Crystal  Space group  Case  Theory  Remark  Formation energy [eV atom⁻¹]  experiment
Ta2Ir  I4/mcm  -  GGA-PBEsol  doubtful: it includes the strain energy of another functional's geometry  -0.4  -
TaW7N8  Fmm2  -  LAK  doubtful: it includes the strain energy of another functional's geometry  -0.1  -
Co3Pd  Imm2  magnetic ordering: ferromagnetic  GGA-PBE  doubtful: it includes the strain energy of another functional's geometry  0.1  -
Ga6AlN7  C2/m  -  LDA  doubtful: it includes the strain energy of another functional's geometry  -0.7  -
KLiNb2O6  R32  -  GGA-PBE  -  -2.5  -
WSSe  P-3m1  -  PBE+rVV10L  -  -0.7  -
L10 CoPt  -  -  vdW-DF-C09  -  -0.1  -
WNbO4  P21/c  -  LAK  doubtful: it includes the strain energy of another functional's geometry  -2.4  -
ScTaZnAs  Pmmn  -  LDA  doubtful: it includes the strain energy of another functional's geometry  -0.4  -
NaAu3Se2  P-3m1  -  MACE-MPA-0 (machine-learned potential)  -  -0.3  -
AgCd  Fd-3m  -  PET-OMat-S (machine-learned potential)  -  0.0  AgCd (Pm-3m): formation enthalpy = -18 kJ/mol
TaVS5  I4mm  -  GGA-PBEsol  -  -0.4  -
Ba2LaAl3O9  P-3m1  -  revPBE  doubtful: it includes the strain energy of another functional's geometry  -2.7  -
ScAl2B5As8  Cm  -  LDA  doubtful: it includes the strain energy of another functional's geometry  0.1  -
Ga2Se2Te  R3m  -  rev-vdW-DF2  -  -0.3  -
NaSnN  P63mc  -  PBE+D2  doubtful: it includes the strain energy of another functional's geometry  -0.3  -
Pb4CCl4  I4/mmm  -  GGA-PBEsol  -  -0.2  -
CsCl-type SiRu  -  -  vdW-DF-cx  -  -0.6  SiRu (phase not stated): formation enthalpy = -67 kJ/mol (298 K)
Y2InAlN4  P3m1  -  LDA  -  -1.4  -
ordered HgSe0.4Te0.6  I-4m2  -  LAK  -  0.0  -
W3Co2Ni  P-3m1  -  r²SCAN  doubtful: it includes the strain energy of another functional's geometry  0.2  -
ordered InP0.4As0.6  R3m  -  PBE+D3(BJ)  doubtful: it includes the strain energy of another functional's geometry  -0.2  -
Ti3V2C2N3  R3m  -  PET-OMat-S (machine-learned potential)  -  -1.2  -
BaHf2O5  C2/m  -  GGA-PBE  -  -3.4  -
Al3PAsSb  P3m1  -  PET-MAD-S 1.6 (machine-learned potential)  -  -0.5  -
TaPtTe4  P2/m  -  PET-OMAD-S (machine-learned potential)  doubtful: it includes the strain energy of another functional's geometry  -0.2  -
Hf5Si3  P63/mcm  -  PET-OMAD-S (machine-learned potential)  -  -0.8  formation enthalpy = -133.5 kcal/mol, or -0.7236 eV/atom (298 K)
Pt3Si7  Im-3m  -  GGA-PBE  -  -0.2  -
LaTaO4  Cmmm  -  GGA-PBE  -  -3.0  -
GeSi2N4  Pm  -  GGA-PBEsol  doubtful: it includes the strain energy of another functional's geometry  -0.9  -
MgCu3  Cmmm  -  LAK  doubtful: it includes the strain energy of another functional's geometry  0.0  -
Ba2SnTiO6  P4mm  -  rSCAN  doubtful: it includes the strain energy of another functional's geometry  -3.0  -